Computed values

With r²SCAN+U, we obtain for LiNiRuO<sub>4</sub> (P2/c) a formation energy from the elements of -1.39 eV per atom.

Calculations on Fe<sub>5</sub>Pd<sub>3</sub>B (P-62m) with DFT-PBE yield a mean atomic volume of 12.5 Å3/atom.

Calculations on HgZrAs2O6 (R-3) with DFT-r2SCAN yield a mean atomic volume of 22.0 Å3/atom.

Experimentally, Li2Te (fluorite, Fm-3m) has a density of 3.39 g/cm³ (X-ray). With r²SCAN+D4, we obtain for Li<sub>2</sub>Te (P6<sub>3</sub>/mmc) a crystal density of 3.42 g/cm3 and a ΔE vs. competing phases of 111 meV per atom.

With r²SCAN+rVV10, we obtain for Rb<sub>2</sub>PoCl<sub>6</sub> (P4<sub>2</sub>/m) a magnetic moment of 0.00 Bohr magnetons per atom.

With DFT-r2SCAN, we obtain for Fe<sub>4</sub>Co<sub>3</sub>Rh (R-3m) a magnetic moment of 2.36 Bohr magnetons per atom.

With DFT-HSE06, we obtain for AcNbO4 (I41/a) a magnetic moment of 0.00 Bohr magnetons per atom.

Calculations on CaRhAl<sub>4</sub>Si<sub>2</sub> (P4/mmm) with DFT-r2SCAN yield a crystal density of 3.59 g/cm3, a ΔE vs. competing phases of -14 meV per atom, a crystal binding energy relative to isolated atoms of 4.47 eV per atom and a N(E<sub>F</sub>) of 0.16 per eV per atom.

Calculations on Cs<sub>2</sub>CuAcCl<sub>6</sub> (Fm-3m) with r²SCAN+rVV10 yield a mean atomic volume of 30.7 Å3/atom.

With DFT-r2SCAN, we obtain for MgCoNi<sub>5</sub>Ge (Immm) a magnetic moment of 0.37 Bohr magnetons per atom.

Calculations on NaBaVO<sub>4</sub> (P3) with r²SCAN+U yield a mean atomic volume of 15.2 Å3/atom.

With r²SCAN+U, we obtain for NiTcO<sub>3</sub> (R3c) a maximum atomic magnetic moment μ<sub>max</sub> of 1.65 Bohr magnetons, a magnetization of 0.00 T and an energy of the lowest non-ferromagnetic order relative to the ferromagnetic state of -116 meV per magnetic atom.

Calculations on AgCd2InSe4 (Pc) with DFT-HSE06 yield a calculated direct gap E<sub>g</sub>^dir of 1.22 eV.

With DFT-r2SCAN, we obtain for Li4VO4Cl (P21) a crystal density of 2.50 g/cm3, a ΔE vs. competing phases of 23 meV per atom and a crystal binding energy relative to isolated atoms of 4.80 eV per atom.

Calculations on NaBeAs (P4/nmm) with HSEsol yield a formation energy from the elements of -0.48 eV per atom.

Calculations on Ag1 F4 Mn1 (No. 2) with r²SCAN+U yield a mean atomic volume of 14.3 Å3/atom.

Calculations on MgP<sub>4</sub> (P2<sub>1</sub>/c) with DFT-PBE yield a calculated direct gap E<sub>g</sub>^dir of 0.72 eV.

With DFT-r2SCAN, we obtain for ScMgIn (P3m1) a formation energy from the elements of -0.34 eV per atom.

In experiments on HgCr2S4 (Fd-3m), the optical gap is 1.4 eV (optical absorption edge). With r²SCAN+rVV10, we obtain for HgCr2S4 (Fd-3m) a calculated E<sub>g</sub> of 0.38 eV.

With r²SCAN+U, we obtain for MnFeO<sub>3</sub> (C2) a formation energy from the elements of -1.81 eV per atom.

Calculations on TlAlSiTe<sub>4</sub> (I222) with HSEsol yield a calculated E<sub>g</sub> of 1.77 eV.

With DFT-PBE, we obtain for RbLu<sub>2</sub>F<sub>7</sub> (Cmmm) a mean atomic volume of 17.1 Å3/atom.

Calculations on CsB<sub>2</sub>F<sub>7</sub> (P1) with r²SCAN0 yield a mean atomic volume of 16.8 Å3/atom.

With DFT-r2SCAN, we obtain for VRuP (F-43m) a mean atomic volume of 14.7 Å3/atom.

With DFT-HSE06, we obtain for Pb<sub>2</sub>HgO<sub>2</sub>Cl<sub>2</sub> (C2/m) a calculated direct gap E<sub>g</sub>^dir of 3.34 eV.

With DFT-r2SCAN, we obtain for K<sub>2</sub>Ti<sub>4</sub>O<sub>9</sub> (C2/m) a magnetic moment of 0.00 Bohr magnetons per atom.

Calculations on CrGe<sub>3</sub>O<sub>8</sub> (Cmmm) with DFT-r2SCAN yield a magnetic moment of 0.00 Bohr magnetons per atom.

Measurements on Cs2BaCl4 (I-43d) find a density of 3.75 g/cm³ (Eu-doped). With DFT-PBE, we obtain for Cs<sub>2</sub>BaCl<sub>4</sub> (I-42d) a crystal density of 3.60 g/cm3, a ΔE vs. competing phases of 42 meV per atom and a crystal binding energy relative to isolated atoms of 3.53 eV per atom.

With DFT-r2SCAN, we obtain for K<sub>2</sub>Cr<sub>3</sub>Mo<sub>3</sub>Se<sub>6</sub> (P-6) a crystal density of 5.30 g/cm3, a ΔE vs. competing phases of 120 meV per atom and a crystal binding energy relative to isolated atoms of 3.89 eV per atom.

With DFT-r2SCAN, we obtain for Li<sub>4</sub>Ni<sub>3</sub>MnO<sub>8</sub> (R-3m) (remark: the magnetic order is undecided) a maximum atomic magnetic moment μ<sub>max</sub> of 2.50 Bohr magnetons, a magnetization of 0.09 T, an absolute DOS spin polarization at E<sub>F</sub> of 79 % and an energy of the lowest non-ferromagnetic order relative to the ferromagnetic state of 0.0 meV per magnetic atom.

With DFT-PBE, we obtain for YCo<sub>2</sub>B<sub>2</sub> (I4/mmm) a shear elastic modulus of 107.7 GPa and a modulus of elasticity of 259 GPa.

Calculations on CsCoP (P4/nmm) with DFT-r2SCAN yield a mean atomic volume of 30.1 Å3/atom.